Computed values

Formula	Symmetry	System	Functional	Remark	Result	measured
RbV2O5	Pmmn	-	LAK	-	maximum spin magnetic moment on a single atom 0.594 μB	-
trigonal Ti<sub>2</sub>CrS<sub>2</sub>Se<sub>4</sub>	P3m1	-	HSE06	-	maximum spin magnetic moment on a single atom 3.059 μB	-
LiMoP2O8	P21/c	-1.5% uniaxial strain along [100]	GGA-PBE	-	maximum spin magnetic moment on a single atom 0.851 μB; energy relative to the unstrained structure 1.316 meV per atom; uniaxial stress (tension positive) -1.983 GPa	-
TiFeO3	R3c	+2.4% uniaxial strain along [0001]	GGA-PBE	-	maximum spin magnetic moment on a single atom 3.289 μB; energy relative to the unstrained structure 3.046 meV per atom; uniaxial stress (tension positive) 3.756 GPa	unstrained TiFeO3 (R-3): ordered moment 4 μB (for Fe, approximate, neutron diffraction)
EuAgBi	P63/mmc	+3% biaxial strain in the (0001) plane	GGA-PBE	-	maximum spin magnetic moment on a single atom 7.057 μB	-
hexagonal MnNBr	P-6m2	at 2 gigapascals	r2SCANh	not the ground state	maximum spin magnetic moment on a single atom 4.482 μB	-
cubic K<sub>2</sub>ReI<sub>6</sub>	Fm-3m	-	GGA-PBE	not the ground state; doubtful	maximum spin magnetic moment on a single atom 2.316 μB	-
monoclinic Cr<sub>2</sub>F<sub>5</sub>	C2/c	FM	HSE03	-	maximum spin magnetic moment on a single atom 3.751 μB	Cr2F5 (C2/c): ordered moment 3.59 μB (for Cr, the larger of two sites', assigned to Cr²⁺, at 2 K, by neutron diffraction, on a powder)
Ir2CoAl3	C2/m	+2.4% uniaxial strain along [010]	GGA-PBE	-	maximum spin magnetic moment on a single atom 0.251 μB	-
orthorhombic Gd<sub>2</sub>Ru<sub>7</sub>Tl<sub>2</sub>In<sub>14</sub>	Cmmm	-	PBE+U	-	maximum spin magnetic moment on a single atom 6.930 μB	-
monoclinic V<sub>3</sub>CrP<sub>3</sub>	C2/m	-	GGA-PBE	-	maximum spin magnetic moment on a single atom 0.000 μB	-
cubic Lu<sub>3</sub>Co<sub>6</sub>Si<sub>2</sub>	Im-3m	-	GGA-PBE	-	maximum spin magnetic moment on a single atom 0.750 μB	-
monoclinic Cd<sub>2</sub>Mn<sub>3</sub>O<sub>8</sub>	C2/m	-	GGA-PBEsol	-	maximum spin magnetic moment on a single atom 2.435 μB	-
tetragonal Mn<sub>3</sub>S<sub>2</sub>Se	I-4m2	biaxial ε<sub>∥</sub> = -1.2%, (001) plane	LDA	not the ground state	maximum spin magnetic moment on a single atom 4.802 μB	-
cubic W<sub>6</sub>Ni<sub>16</sub>Si<sub>7</sub>	Fm-3m	-	GGA-PBE	-	maximum spin magnetic moment on a single atom 0.000 μB	-
cubic SrVO<sub>3</sub>	-	(001)-layered antiferromagnetic order	GGA-PBE	doubtful	maximum spin magnetic moment on a single atom 0.212 μB; ΔE with respect to the FM-initialized state -5.32 meV per V atom	-
tetragonal Ti<sub>2</sub>V<sub>2</sub>Pt<sub>4</sub>Al<sub>7</sub>	I4/mmm	-	GGA-PBE	-	maximum spin magnetic moment on a single atom 1.650 μB	-
rhombohedral NiZnTi<sub>2</sub>O<sub>6</sub>	R3	-	PBE+U	-	maximum spin magnetic moment on a single atom 1.785 μB	-
hexagonal MoVSe<sub>4</sub>	P-6m2	-	rSCAN	-	maximum spin magnetic moment on a single atom 1.116 μB	-
monoclinic CdMnSSe	Cm	-	GGA-PBEsol	-	maximum spin magnetic moment on a single atom 4.096 μB	-
triclinic FeCoV<sub>2</sub>O<sub>6</sub>	P-1	-	r²SCAN	-	maximum spin magnetic moment on a single atom 3.750 μB	-
hexagonal Ti<sub>3</sub>V<sub>2</sub>Si<sub>3</sub>	P6<sub>3</sub>/mcm	-	GGA-PBE	-	maximum spin magnetic moment on a single atom 0.000 μB	-
rhombohedral Cs<sub>4</sub>NiAs<sub>2</sub>Cl<sub>12</sub>	R-3m	-	GGA-PBE	-	maximum spin magnetic moment on a single atom 1.409 μB	-
trigonal La<sub>3</sub>Fe<sub>5</sub>TiO<sub>14</sub>	P321	-	r²SCAN	-	maximum spin magnetic moment on a single atom 4.010 μB	-
tetragonal CoNb<sub>2</sub>O<sub>6</sub>	P4<sub>2</sub>/mnm	-	GGA-PBE	-	maximum spin magnetic moment on a single atom 2.671 μB	-
orthorhombic BaFe<sub>2</sub>P<sub>2</sub>I<sub>2</sub>	Immm	uniaxial strain ε = +1% along [100]	LDA	-	maximum spin magnetic moment on a single atom 1.155 μB	-
orthorhombic TlMnSnF<sub>7</sub>	Cmcm	-	PBE+U	-	maximum spin magnetic moment on a single atom 4.680 μB	-
tetragonal PbCaV<sub>2</sub>O<sub>6</sub>	P4/mmm	-	GGA-PBE	doubtful	maximum spin magnetic moment on a single atom 0.356 μB	-
tetragonal KCoF<sub>3</sub>	P4/mmm	uniaxial strain ε = +1.6% along [110]	LDA	-	maximum spin magnetic moment on a single atom 2.594 μB	unstrained KCoF3 (P4/mmm): ordered moment 3.33 μB (powder, for Co, neutron diffraction)
monoclinic H<sub>4</sub>CoO<sub>2</sub>BrCl	Cm	(110)-layered antiferromagnetic order	GGA-PBE	-	maximum spin magnetic moment on a single atom 2.544 μB; energy relative to the ferromagnetically initialized state -16.74 meV per Co atom	-
CuCrAsBr	R3m	-	RPBE	-	maximum spin magnetic moment on a single atom 3.135 μB	-
corundum V2O3	R-3c	-	LDA	-	maximum spin magnetic moment on a single atom 0.863 μB	ordered moment 1.2 μB (for V)